Crystal	Symmetry	Theory	Volume [Å³/atom]	experiment
monoclinic AlGaO3	C2/m	MACE-MPA-0 (machine-learned potential)	10	-
tetragonal Ta2NbC3 (tantalum niobium carbide)	No. 139	PBEsol	11	-
TiMoCu2	Pmn21	PET-OMat-S (machine-learned potential)	14	-
monoclinic Hf2TiVO8 (hafnium titanium vanadium oxide)	No. 8	PET-OMat-S+D3(BJ) (machine-learned potential)	13	-
monoclinic Al5As3Sb2	No. 8	PBEsol	25	-
cubic KNaNbO6Sb	No. 216	PBE	13	-
trigonal Ge5Li18Si3	No. 156	PET-OMat-S (machine-learned potential)	15	-
orthorhombic TiO2 (titanium oxide)	No. 62	r2SCAN	17	TiO2 (P42/mnm): volume = 10.39 Å³/atom (diffraction)
Al2TaNbO8	Cm	MACE-MPA-0+D3(BJ) (machine-learned potential)	12	-
cubic O3SrZr	-	PET-MAD-S 1.6+D3(BJ) (machine-learned potential)	14	O3SrZr (Pnma): volume = 13.79 Å³/atom (diffraction)
tetragonal InGaSb2 (indium gallium antimonide)	No. 122	PBEsol	31	-
monoclinic Ge2SeTe	No. 11	rev-vdW-DF2	26	-